Calculated properties

Task: estimate the DFT-PBEsol result for AuCu3Ge4 (P2/m) (+1.5% uniaxial strain along [100]).
Answer: volume 16.2 A^3/atom

Q: What does SevenNet-0 (machine-learned potential) give for GaIn (R-3m)?
A: The volume is 24.0 A^3/atom.

Q: What does PBE+D3(BJ) give for ReSSe (P6<sub>3</sub>mc)?
A: The volume is 17.9 A^3/atom.

Task: estimate the DFT (LDA) result for MgO<sub>2</sub>Zn (P3m1) (uniaxial strain ∥ [0001]: +1.6%).
Answer: volume 11.6 A^3/atom

Task: estimate the DFT-r2SCAN result for E-phase NiSiTi (-1.5% biaxial strain parallel to (010)).
Answer: volume 12.8 A^3/atom
In experiments on unstrained NiSiTi (Pnma), the volume is 13.19 Å³/atom (diffraction).

Task: estimate the DFT-PBE result for B1 InN.
Answer: volume 13.0 A^3/atom
Experiment gives InN (P63mc) a volume of 15.39 Å³/atom (diffraction).

Task: estimate the PET-MAD-S 1.6 (machine-learned potential) result for As<sub>2</sub>In<sub>3</sub>Sb (P2/m).
Answer: volume 24.7 A^3/atom

Task: estimate the DFT-PBE result for SrLa2SnO6 (R32).
Answer: volume 18.2 A^3/atom

Q: What does DFT-r2SCAN give for BCTiW (R3m)?
A: The volume is 10.6 A^3/atom.

Q: What does vdW-DF-cx give for Cl<sub>8</sub>HgRb<sub>4</sub>Zn (Pm)?
A: The volume is 31.2 A^3/atom.

Task: estimate the PET-MAD-S 1.6 (machine-learned potential) result for Cl<sub>3</sub>HgLi (Pm-3m).
Answer: volume 28.9 A^3/atom

Task: estimate the AM05 result for Si<sub>3</sub>Sn (R3m) (uniaxial strain ∥ [11-20]: +1%).
Answer: volume 23.8 A^3/atom

Task: estimate the DFT-PBEsol result for Cs<sub>2</sub>H<sub>6</sub>Pt (Fm-3m).
Answer: volume 19.2 A^3/atom

Q: What does PET-OMAD-S (machine-learned potential) give for HfSi<sub>4</sub>Ti<sub>2</sub>Zr (Pm)?
A: The volume is 15.8 A^3/atom.

Q: What does PET-OMAD-S (machine-learned potential) give for natroxalate (NaCO2) (+0.5% uniaxial strain along [010])?
A: The volume is 11.9 A^3/atom.
In experiments on unstrained NaCO2 (P21/c), the volume is 11.71 Å³/atom (140 K, diffraction).

Task: estimate the DFT-PBE result for Ca<sub>3</sub>In (Fm-3m).
Answer: volume 32.8 A^3/atom